DFT results

Task: estimate the PBEsol result for GaAlP$_{2}$ (gallium aluminum phosphide) in P$\bar{4}$m2.
Answer: cell parameter a 3.859 Å, lattice constant c 5.452 Å, ρ 3.245 g cm⁻³ and avg. NN distance r$_{NN}$ 2.362 Å

Experiment gives ZrB2 (P6/mmm) a Poisson's ratio of 0.15 (hexagonal) and a Debye temperature of 585 K.
Task: estimate the PBEsol result for AlB2-type zirconium diboride.
Answer: ab-plane ρ × λ 21.95 10⁻¹⁶ Ω m², bulk resistivity × MFP, c direction 24.34 10⁻¹⁶ Ω m², polycrystalline Poisson's ratio ν (Hill average) 0.134, speed of sound (longitudinal, polycrystalline) 9.628 km/s, polycrystalline transverse sound velocity 6.261 km/s and Debye temperature from elastic constants 946.4 K

Task: estimate the PBEsol result for KTiS$_{2}$ (potassium titanium sulfide) in P$\bar{3}$m1.
Answer: bulk modulus 62 GPa

Q: What does PBE give for C15 HfW$_{2}$ (uniaxial [111] strain of +1%, laterally clamped)?
A: The average DOS within approximately ±0.2 eV of the Fermi level is 0.436 states/eV per atom, the elastic strain energy is 2.000 meV/atom and the uniaxial normal stress (compression negative) is 3.509 GPa.

Task: estimate the PW91 result for CNTiW in P4/mmm.
Answer: average DOS within approximately ±0.2 eV of the Fermi level 0.455 states/eV per atom

Q: What does r²SCAN give for T2-Al$_{2}$C$_{2}$Mg (external pressure of 2 GPa)?
A: The calculated lowest direct bandgap is 3.371 eV.

Task: estimate the PBEsol result for BInPSb in P3m1.
Answer: mean atomic volume 21 Å3/atom

Task: estimate the HSE06 result for HgZnSSe in R3m.
Answer: calculated VBM–CBM gap 0.8 eV

Task: estimate the PBE result for rhombohedral molybdenum diboride.
Answer: average DOS within approximately ±0.2 eV of the Fermi level 0.309 states/eV per atom

Q: What does PBEsol on HSE06 bands + spin-orbit coupling give for C$_{2}$SiTi in R3m (under biaxial strain of +0.75% in the (0001) plane)?
A: The one-third of the trace of the hole mobility tensor at 300 K is 49.07 cm² V⁻¹ s⁻¹, the average μ$_{h}$ in the strain plane at 300 K is 33.17 cm² V⁻¹ s⁻¹ and the component of the hole mobility tensor normal to the strained plane at 300 K is 80.86 cm² V⁻¹ s⁻¹.

Measurements on Nb (Im-3m) find a volume of 18.07 Å³/atom (diffraction).
Q: What does PBE give for Nb in Im-3m?
A: The mean atomic volume is 18 Å3/atom.

Experimentally, BP (F-43m) has a band gap of 2.0 eV (zinc blende).
Task: estimate the HSE06@PBE result for zinc-blende BP in F-43m.
Answer: calculated VBM–CBM gap 2.0 eV